{"compound": "orthorhombic Hf2ZrPb3O9", "space_group": "No. 65", "method": "DFT (LDA)", "remark": "doubtful: it includes the strain energy of another functional's geometry", "formation energy [eV per atom]": -2.77}
{"compound": "Sc3Ta3Al2N2", "space_group": "Amm2", "method": "DFT-PBEsol", "calculated band gap [eV]": 0.00}
{"compound": "rhombohedral Pt3PO4F3", "space_group": "No. 146", "method": "PBE0@PBE", "calculated band gap [eV]": 2.80}
{"compound": "rutile TiO2", "space_group": "No. 136", "system": "(001)-plane biaxial strain: -1.2%", "method": "PET-OMat-S (machine-learned potential)", "energy relative to the unstrained cell [meV/atom]": 3.240, "mean in-plane stress, positive in tension [GPa]": -4.085}
{"compound": "monoclinic NiCoSi4", "space_group": "No. 12", "system": "-2.4% biaxial strain in (001), no Poisson relaxation", "method": "DFT (LDA)", "density of states within about 0.4 eV of the Fermi level [states/eV per atom]": 0.169}
{"compound": "orthorhombic Zn2PbSeTe2", "space_group": "No. 44", "method": "PET-OMAD-S (machine-learned potential)", "remark": "without LO-TO splitting", "highest zone-center phonon frequency [cm⁻¹]": 187}
{"compound": "trigonal Zn5MgO6", "space_group": "No. 156", "system": "(0001)-plane biaxial strain: +2%", "method": "DFT-PBEsol", "calculated band gap [eV]": 0.94}
{"compound": "triclinic SnSeS", "space_group": "No. 1", "method": "HSEsol", "calculated band gap [eV]": 1.36, "experiment": "SnSeS (alloy, P-3m1): band gap = 1.59 eV (nanostructure, diffuse reflectance)"}
{"compound": "trigonal MoWSe3Te", "space_group": "No. 156", "method": "rev-vdW-DF2", "volume [Å³ per atom]": 22.3}
{"compound": "In4PAs2Sb", "space_group": "I-42m", "method": "PET-OMAD-S (machine-learned potential)", "bulk modulus [GPa]": 54}
{"compound": "trigonal Re4Se5Te3", "space_group": "No. 156", "system": "same cell size and shape as W4Se5Te3", "method": "PBE+D3(BJ)", "mean distance to the nearest neighbour [Å]": 2.586, "mean distance from the Re site to its 6 nearest neighbours [Å]": 2.597}
{"compound": "orthorhombic Ni9Fe2Mn", "space_group": "No. 65", "system": "(100)-plane biaxial strain: +3%", "method": "MEAM (force field)", "energy relative to the unstrained cell [meV/atom]": 19.76, "mean in-plane stress, positive in tension [GPa]": 9.040}
{"compound": "pyrochlore Hf2Dy2O7", "system": "uniaxial strain ∥ [110]: +1%", "method": "DFT-PBEsol", "density [g/cm³]": 9.339, "mean distance to the nearest neighbour [Å]": 2.108, "shortest distance from O to its first shell of neighbours [Å]": 2.048, "longest distance from O to its first shell of neighbours [Å]": 2.261, "mean transverse strain [%]": -0.329}
{"compound": "tetragonal Ni2GeSi2", "space_group": "No. 139", "method": "optB86b-vdW", "remark": "doubtful: it includes the strain energy of another functional's geometry", "formation energy [eV per atom]": -0.12}
{"compound": "Sn2CGe", "space_group": "P63mc", "system": "+1% biaxial strain in the (0001) plane", "method": "MACE-MPA-0 (machine-learned potential)", "volume [Å³ per atom]": 22.4}
{"compound": "rhombohedral Zn2MgO3", "space_group": "No. 146", "method": "DFT-PBEsol", "hole mass (harmonic mean over directions) [m_e]": 0.692}
{"compound": "NaGa4", "space_group": "I4/mmm", "method": "DFT-PBEsol", "volume [Å³ per atom]": 19.9, "experiment": "volume = 19.96 Å³/atom (diffraction)"}
{"compound": "ReMoS3Se", "space_group": "P3m1", "method": "MS2", "calculated band gap [eV]": 0.00}
{"compound": "rhombohedral Ni3TeO6", "space_group": "No. 146", "method": "DFT-PBE", "largest spin moment on one atom [μB]": 1.461, "experiment": "ordered moment = 2.03 μB (for Ni, neutron powder diffraction)"}
{"compound": "Pt2GeSi", "space_group": "Pmc21", "method": "DFT-PBE", "volume [Å³ per atom]": 16.1}
{"compound": "trigonal SnNiN2", "space_group": "No. 156", "method": "DFT-r2SCAN", "volume [Å³ per atom]": 12.8}
{"compound": "tetragonal TiSnBa2O6", "space_group": "No. 123", "system": "uniaxial strain ∥ [100]: +3%", "method": "rigid-ion Morse (force field)", "volume [Å³ per atom]": 13.6}
{"compound": "trigonal Al4Se3S", "space_group": "No. 156", "system": "+2.4% biaxial strain in (0001), no Poisson relaxation", "method": "r2SCAN+D3(BJ)", "hole mass (harmonic mean over directions) [m_e]": 0.577, "energy relative to the unstrained cell [meV/atom]": 10.85, "mean in-plane stress, positive in tension [GPa]": 2.915}
{"compound": "orthorhombic WMg", "space_group": "No. 65", "system": "(010)-plane biaxial strain: -2%", "method": "WC", "calculated band gap [eV]": 0.00}
{"compound": "Mo2Zr2TiN5", "space_group": "R-3m", "method": "DFT-PBEsol", "volume [Å³ per atom]": 10.4}
{"compound": "trigonal ScIn3N4", "space_group": "No. 156", "method": "DFT (LDA)", "remark": "without LO-TO splitting", "highest zone-center phonon frequency [cm⁻¹]": 632}
{"compound": "tetragonal In2Sc3N5", "space_group": "No. 139", "method": "DFT-PBE", "lattice constant a [Å]": 3.244, "lattice constant c [Å]": 23.03, "density [g/cm³]": 5.953, "mean distance to the nearest neighbour [Å]": 2.249}
{"compound": "orthorhombic EuGd2O3", "space_group": "No. 44", "system": "uniaxial strain ∥ [100]: +4.5%", "method": "HSE03", "calculated band gap [eV]": 0.00}
{"compound": "In4TeSe2S", "space_group": "R3m", "method": "PBE+D3(BJ)", "remark": "doubtful: the gap is so narrow that the bands may be inverted", "hole mass (harmonic mean over directions) [m_e]": 0.173}
{"compound": "monoclinic TiSi2O6", "space_group": "No. 5", "system": "(100)-plane biaxial strain: +2%", "method": "DFT-PBEsol", "calculated smallest direct gap [eV]": 4.297}
{"compound": "Cu5In3", "space_group": "P-6m2", "method": "DFT-PBE", "density of states within about 0.2 eV of the Fermi level [states/eV per atom]": 0.241}
{"compound": "rhombohedral CdPbSeTe", "space_group": "No. 160", "system": "uniaxial strain ∥ [0001]: +0.8%", "method": "PBEsol0", "calculated band gap [eV]": 1.08}